Computed values

O9 Pt1 Sr3 Zr2 (space group P2_1/c) by r2SCAN → density ρ 6.51 g/cm3, formation energy ΔE_cp relative to the most competing phases -10 meV atom⁻¹, energy of cohesion 6.19 eV atom⁻¹
Bi1 La1 O3 (space group C2/m) by r2SCAN+U → K_0 46 GPa
magnesium selenide (space group Pa-3) by r2SCAN → calculated bandgap 2.42 eV [expt.: MgSe (zinc blende, F-43m): band gap = 4.05 eV (300 K)]
Cu1 O2 Pd1 (space group Pmmm) by r2SCAN → cell volume per atom 11.7 A^3/atom
argentic fluoride (space group I4/mcm) by r2SCAN → cell volume per atom 13.8 A^3/atom [expt.: AgF2 (Pbca): volume = 13.80 Å³/atom (diffraction)]
β-YPS by r2SCAN+rVV10 → density ρ 4.04 g/cm3, formation energy ΔE_cp relative to the most competing phases -23 meV atom⁻¹, energy of cohesion 7.03 eV atom⁻¹ [expt.: density = 4.05 g/cm³ (keiviite, monoclinic, thortveitite group)]
LaOBr (space group I4/mmm), (001) surface by r2SCAN → surface formation energy 0.01 J/m2
As2 Mo2 O12 Sr1 (space group P2_1/c) by r2SCAN → calculated bandgap 3.13 eV
Mo1 O12 Re1 Sr2 Tc1 Tl1 (space group P2/c) by r2SCAN → ΔE_f -2.22 eV atom⁻¹
Al1 F1 S1 (space group P4_2/mmc) by DD-r2SCANH → DD-r2SCANH minimum direct gap minus fundamental gap 0.33 eV
Bi3 Ge1 Mo1 O12 V1 (space group Fdd2), (001) surface by r2SCAN → surface formation energy 0.43 J/m2
Na2Sr7O8 (space group R-3m) by r2SCAN+rVV10 → elastic shear modulus 40 GPa, Young's modulus 103 GPa
La3 O4 (space group P-3m1) by r2SCAN → elastic shear modulus 32 GPa, Young's modulus 87 GPa
Pt2Se3 (space group R-3m), (0001) surface by RPBE → RPBE adsorption energy of O 2.45 eV, RPBE E_ad(OOH) 5.13 eV, DFT-RPBE adsorption energy of atomic oxygen minus that of OOH -2.69 eV
Cu1 Gd1 Hg6 S8 Se8 Zn8 (space group Cm) by r2SCAN+rVV10 → density ρ 6.22 g/cm3, formation energy ΔE_cp relative to the most competing phases 107 meV atom⁻¹, energy of cohesion 2.93 eV atom⁻¹
trivanadium heptaoxide (space group P2_1/c) by HSE06 → calculated bandgap 1.88 eV